Computed values

hexagonal AlMo2N [P63/mmc, no. 194], ε_biax = -1% in the (11-20) plane by PBEsol => DOS near E_F (about ±0.2 eV) 0.773 states/eV per atom, energy relative to the unstrained structure 1.184 meV/atom, average in-plane normal stress (+ tensile, − compressive) -2.266 GPa
orthorhombic GaLaRu2 [Cmcm, no. 63] by OFR2 (remark: doubtful: it includes the strain energy of another functional's geometry) => ΔE_f -0.28 eV per atom
trigonal Al2Ni3PdTi2 [P3m1, no. 156] by r2SCAN-L (remark: doubtful: it includes the strain energy of another functional's geometry) => ΔE_f -0.56 eV per atom
orthorhombic Al2As3In2P [Cmm2, no. 35], ε_biax = +1.5% in the (001) plane by PBEsol+D3(BJ) => volume 24.3 A^3/atom
monoclinic Pd3Se7TaTe [Pm, no. 6] by mBEEF => calculated electronic band gap 0.00 eV
NbP6O12 [R-3], -1.2% biaxial strain in the (0001) plane by r2SCAN-L => DOS near E_F (about ±0.4 eV) 0.269 states/eV per atom
triclinic C16H4F6P2Se2 [P-1, no. 2] by rVV10 (remark: without LO-TO splitting) => highest optical phonon frequency at Γ 3150 1/cm
ZrTiN2 [P2/m] by LDA (remark: doubtful: it includes the strain energy of another functional's geometry) => ΔE relative to the C2 configuration 22.14 meV/atom
orthorhombic Cd2Mg2SeTe3 [Amm2, no. 38] by HSE06+BSE => median energy of optical excitations 4.434 eV
tetragonal Co5Pd4 [I4/mmm, no. 139] by EAM (force field) (remark: without LO-TO splitting) => highest optical phonon frequency at Γ 247 1/cm
monoclinic C26H20N2O4Te4 [C2/c, no. 15] by rVV10 => conduction-band effective mass 1.98 mₑ
trigonal Al3Pt2 [P-3m1, no. 164], uniaxial strain ∥ [11-20]: +2% by PBEsol => volume 16.0 A^3/atom
RbCuGaF6 [P312] by PBEsol (remark: doubtful: the average over energy may be far from the value at the Fermi level itself, and can even change the other way) => DOS near E_F (about ±0.2 eV) 0.584 states/eV per atom
CaTi2O4-type Al2MgO4, ε_biax = +2.4% in the (001) plane by rigid-ion Morse (force field) => volume 8.8 A^3/atom [measured: unstrained Al2MgO4 (Fd-3m): volume = 9.45 Å³/atom (diffraction)]
tetragonal Co5CuP [P4/mmm, no. 123] by PBEsol => volume 10.9 A^3/atom
tetragonal Te4Ti5 [I4/m, no. 87], uniaxial strain ∥ [110]: -3% by PET-MAD-S 1.6 (machine-learned potential) => volume 21.5 A^3/atom [measured: unstrained Te4Ti5 (I4/m): volume = 21.65 Å³/atom (diffraction)]
triclinic Hf3PtSe8 [P-1, no. 2], C2/m ordering by PET-OMAD-S+D3(BJ) (machine-learned potential) => volume 21.9 A^3/atom
Li2ZnGeS4 [Aem2] by BEEF-vdW (remark: doubtful: it includes the strain energy of another functional's geometry) => ΔE relative to the I-4 configuration 7.700 meV/atom
orthorhombic Ga2LaPt [Cmmm, no. 65], ε_biax = -1.5% in the (010) plane by rMS-RPBEl => volume 20.8 A^3/atom
tetragonal Ac2O4Zn [I4/mmm, no. 139], ε_biax = +1% in the (001) plane by HSE06 => calculated minimum direct band gap 4.427 eV, energy relative to the unstrained structure 2.025 meV/atom, average in-plane normal stress (+ tensile, − compressive) 2.308 GPa
α-MnMoO4-type CrO4V, 3 GPa by EV93 => largest local spin magnetic moment μ_spin 2.716 μ_B [measured: CrO4V (CrO4V type, Cmcm) at ambient pressure: ordered moment = 2.1 μB (for Cr, neutron diffraction)]
orthorhombic Al3Ga4N4P3 [Imm2, no. 44] by rev-vdW-DF2 => volume 14.8 A^3/atom
monoclinic C3H8ClNO4 [P21/c, no. 14], 1 GPa by SevenNet-l3i5+D3(BJ) (machine-learned potential) => volume 8.5 A^3/atom [measured: C3H8ClNO4 (P21/c) at ambient pressure: volume = 9.71 Å³/atom (293 K, diffraction)]
hexagonal MgN2W [P63/mmc, no. 194] by TASK => conduction-band effective mass 0.46 mₑ